Compound & Space group & Functional & Elastic stiffness constant C$_{12}$ [GPa] & Elastic stiffness constant C$_{44}$ [GPa] & Largest local spin magnetic moment μ$_{spin}$ [Bohr magnetons] & ν (Hill average) & Longitudinal wave velocity of the polycrystalline aggregate [km s⁻¹] & Polycrystalline transverse sound velocity [km s⁻¹] & expt. \\
\hline
beta-Co & - & r²SCAN & 170.5 & 165.1 & 1.971 & 0.280 & 6.232 & 3.443 & C12 = 160 GPa (298 K), C44 = 92 GPa (298 K), Poisson's ratio = 0.337 (β (fcc), 298 K); Co (P63/mmc): longitudinal speed of sound = 5.73 km/s (polycrystal); Co (cubic close-packed (fcc), nanocrystalline, Fm-3m): ordered moment = 1.8 μB (film, 21.6 nm, for Co, 300 K, SQUID magnetometry); Co (fcc + hcp): transverse speed of sound = 2.98 km/s (polycrystal, cast, mixed 33% fcc and 67% hcp) \\
bcc Fe & - & GGA-PBEsol & 169.6 & 131.6 & 2.124 & 0.294 & 6.513 & 3.518 & C12 = 146.5 GPa (bcc), C44 = 116 GPa (bcc, 250 K), ordered moment = 2.175 μB (α, for Fe, 300 K, spin moment), Poisson's ratio = 0.29 (α, bcc), longitudinal speed of sound = 5960 m/s, or 5.96 km/s (298 K, Armco iron), transverse speed of sound = 3.24 km/s (α, 298 K) \\
Ni & Fm-3m & revPBE & 145.3 & 121.3 & 0.620 & 0.291 & 5.852 & 3.178 & C12 = 154.9 GPa (single crystal, 300 K), C44 = 125 GPa (cubic, single crystal, 298 K), ordered moment = 0.6 μB (fcc, for Ni, 0 K, neutron diffraction), Poisson's ratio = 0.31 (polycrystal, 295 K), longitudinal speed of sound = 5814 m/s (293 K, unmagnetized, hard), transverse speed of sound = 3000 m/s (298 K) \\